Computed values

Task: estimate the PET-OMat-S (machine-learned potential) result for wurtzite ZnSe (P63mc).
Answer: volume per atom 24 Å^3/atom
Experiment gives it a volume of 22.39 Å³/atom (diffraction).

Task: estimate the DFT-PBEsol result for ordered TaAs₀.₅P₀.₅ (No. 187).
Answer: volume per atom 16 Å^3/atom

Task: estimate the DFT (LDA) result for niobium monocarbide (No. 221).
Answer: volume per atom 13 Å^3/atom
In the lab, NbC (Fm-3m) shows a volume of 11.16 Å³/atom (diffraction).

Task: estimate the WC result for TlYS₂ (No. 166).
Answer: volume per atom 25 Å^3/atom

Task: estimate the DFT (r2SCAN) result for AuCd-type MoIr.
Answer: volume per atom 15 Å^3/atom
Experimentally, MoIr (Pmma) has a volume of 14.64 Å³/atom (diffraction).

Task: estimate the PET-MAD-S 1.6 (machine-learned potential) result for CaCuSb (No. 194).
Answer: volume per atom 23 Å^3/atom
As measured, CaCuSb (P63/mmc) has a volume of 23.29 Å³/atom (diffraction).

Q: What does DFT (LDA) give for TlCu₂Se₂ (No. 139)?
A: The volume per atom is 19 Å^3/atom.

Task: estimate the TPSS result for Ag₃Pb (No. 221).
Answer: volume per atom 20 Å^3/atom

Task: estimate the DFT-PBEsol result for Mo₂ZrTiN₄ (No. 99).
Answer: volume per atom 10 Å^3/atom

Q: What does DFT-PBEsol give for tantalum (No. 229)?
A: The volume per atom is 18 Å^3/atom.
Experiment gives it a volume of 18.06 Å³/atom (diffraction).

Task: estimate the DFT (r2SCAN) result for KSn (No. 63).
Answer: volume per atom 41 Å^3/atom
In experiments on KSn (I41/acd), the volume is 37.84 Å³/atom (diffraction).

Task: estimate the PET-OMAD-S (machine-learned potential) result for B2 NiAl (Pm-3m) (at 2.5 GPa).
Answer: volume per atom 12 Å^3/atom
In the lab, NiAl (Pm-3m) at ambient pressure shows a volume of 11.96 Å³/atom (diffraction).

Q: What does PET-MAD-S 1.6 (machine-learned potential) give for TaGa3 (I4/mmm) (-1.2% biaxial strain in the (001) plane)?
A: The volume per atom is 15 Å^3/atom.
Measurements on unstrained TaGa3 (I4/mmm) find a volume of 16.05 Å³/atom (diffraction).

Task: estimate the DFT-PBEsol result for zinc-blende gallium arsenide.
Answer: volume per atom 23 Å^3/atom
Experimentally, it has a volume of 22.59 Å³/atom (diffraction).

Task: estimate the vdW-DF-cx result for hexagonal magnesium diboride.
Answer: volume per atom 10 Å^3/atom
In experiments on it, the volume is 9.68 Å³/atom (diffraction).

Q: What does rev-vdW-DF2 give for Ag2CuAl (P3m1)?
A: The volume per atom is 16 Å^3/atom.

Q: What does PET-OMat-S+D3(BJ) (machine-learned potential) give for ordered Ge₀.₅Si₀.₅C (No. 115) (-1% biaxial strain in the (100) plane)?
A: The volume per atom is 11 Å^3/atom.

Q: What does PET-OMAD-S (machine-learned potential) give for Ga (Cmce) (-0.5% uniaxial strain along [100])?
A: The volume per atom is 19 Å^3/atom.
In experiments on unstrained Ga (Cmce), the volume is 19.47 Å³/atom (diffraction).

Q: What does rSCAN give for ordered AlAs₀.₅Sb₀.₅ (No. 115) (+1% biaxial strain in the (001) plane)?
A: The volume per atom is 26 Å^3/atom.

Task: estimate the Tersoff (force field) result for zinc-blende SiGe (F-43m) (+0.5% biaxial strain in the (001) plane).
Answer: volume per atom 21 Å^3/atom

Q: What does DFT-PBE give for rock-salt zirconium nitride (No. 225)?
A: The volume per atom is 12 Å^3/atom.
Measurements on ZrN (Fm-3m) find a volume of 11.99 Å³/atom (diffraction).

Task: estimate the DFT-PBEsol result for hexagonal LiO (P63/mmc) (-1.5% biaxial strain in the (11-20) plane).
Answer: volume per atom 8 Å^3/atom
In experiments on unstrained LiO (P63/mmc), the volume is 8.37 Å³/atom (diffraction).

Q: What does PET-OMAD-S (machine-learned potential) give for RbLaO₂ (No. 166) (at 2.5 GPa)?
A: The volume per atom is 19 Å^3/atom.
Measurements on RbLaO2 (R-3m) at ambient pressure find a volume of 19.82 Å³/atom (diffraction).

Q: What does DFT-PBEsol give for Pt (Fm-3m) (-1.2% biaxial strain in the (001) plane)?
A: The volume per atom is 15 Å^3/atom.
Experimentally, unstrained Pt (Fm-3m) has a volume of 15.08 Å³/atom (diffraction).

Q: What does DFT (LDA) give for AlB2-type yttrium diboride?
A: The volume per atom is 12 Å^3/atom.
In experiments on it, the volume is 12.12 Å³/atom (diffraction).

Q: What does DFT (LDA) give for LaCuO₂ (No. 12)?
A: The volume per atom is 17 Å^3/atom.
Measurements on LaCuO2 (R-3m) find a volume of 18.10 Å³/atom (diffraction).

Q: What does DFT (r2SCAN) give for Au2S (Pn-3m)?
A: The volume per atom is 24 Å^3/atom.
In experiments on it, the volume is 21.09 Å³/atom (diffraction).

Q: What does DFT-PBEsol give for rock-salt BaTe (Fm-3m) (-0.75% uniaxial strain along [110])?
A: The volume per atom is 42 Å^3/atom.
When unstrained BaTe (Fm-3m) is measured, the volume is 42.62 Å³/atom (diffraction).

Q: What does DFT (r2SCAN) give for rock-salt yttrium arsenide (No. 225)?
A: The volume per atom is 25 Å^3/atom.
Measurements on YAs (Fm-3m) find a volume of 24.21 Å³/atom (diffraction).

Q: What does PET-MAD-S 1.6 (machine-learned potential) give for Nb₄Al₂CN (No. 164)?
A: The volume per atom is 14 Å^3/atom.

Q: What does vdW-DF give for zinc silicon nitride (No. 160)?
A: The volume per atom is 11 Å^3/atom.

Task: estimate the SCAN result for MoW2 (I4/mmm).
Answer: volume per atom 15 Å^3/atom